Computed values

hexagonal tungsten mononitride (P63mc) by PET-OMat-S (machine-learned potential) -> volume 12 Å³/atom; vs lab value: WN (P-6m2): volume = 10.23 Å³/atom (diffraction)